Simulation summary

Within HISS, CoCu6 (R-3) is found to have a calculated bandgap of 0.00 eV.
Within r2SCAN+rVV10, WTe2 (P63mc) is found to have a volume of 25.6 A^3/atom.
Within M11-L, ZrTaW2C4 (C2/m) is found to have an average DOS within approximately ±0.2 eV of the Fermi level of 0.227 states/eV per atom.
TiNi2Zn (P4/mmm) was studied in r2SCAN, where its θ_D^el equals 390.5 K.
Within r2SCAN, Na2Ta2Se3S (P3m1) is found to have a m_e* of 0.51 m₀.
Within r2SCAN+rVV10, LuNi2 Laves phase (Fd-3m) is found to have a volume of 14.1 A^3/atom. Experimentally, it has a volume of 14.69 Å³/atom (diffraction).
Within PET-OMat-S (machine-learned potential), Ta3NbFe4Co4Ga4 (P-43m) ((111) in-plane biaxial strain of +3%) is found to have a volume of 13.6 A^3/atom.
Within r2SCAN, LaLiCdAs2 (P3m1) is found to have a calculated bandgap of 1.17 eV.
Mo3NP (Cmcm) was studied in MACE-MPA-0 (machine-learned potential), where its volume equals 12.5 A^3/atom.
Within r2SCAN, Ca3HfTiO7 (I4mm) is found to have a lattice parameter a of 3.972 Å, a lattice parameter c of 19.76 Å, a crystallographic density D_x of 4.886 g/cc and a mean NN distance of 2.071 Å.
BaCuTeO6 (P-31c) was studied in r2SCAN, where its volume equals 14.7 A^3/atom.
Within r2SCAN, Zr2WRu3Si3 (Amm2) is found to have a volume of 15.2 A^3/atom.